Calculations on cubic silicon pyrophosphate in Pa-3, No. 205 with HSEsol yield a formation energy of -2.5 eV/atom. With rev-vdW-DF2, we obtain for Ba3InS4Cl in I4/mcm, No. 140 a formation energy of -1.9 eV/atom. With SCAN, we obtain for tetragonal pentamolybdenum trisilicide a formation energy of -0.4 eV/atom. When it is measured, the formation enthalpy is -310.2 kJ/mol (298 K). With HSEsol, we obtain for Tm2ZnS4 in Pnma a formation energy of -1.9 eV/atom. With LAK, we obtain for hauerite (manganese disulfide) in Pa-3, No. 205 a formation energy of -0.8 eV/atom. Measurements on it find a formation enthalpy of -53.5 kcal/mol (298 K). Calculations on PbO-type iron selenide with r2SCAN0 yield a formation energy of -0.7 eV/atom. Experimentally, it has a formation enthalpy of -75.3 kJ/mol (298 K). Calculations on MnP-type platinum silicide with DFT-PBEsol yield a formation energy of -0.7 eV/atom. Measurements on it find a formation enthalpy of -120 kJ/mol (298.15 K). Calculations on EuAuSb in P63/mmc, No. 194 with r2SCAN+rVV10 yield a formation energy of -1.0 eV/atom.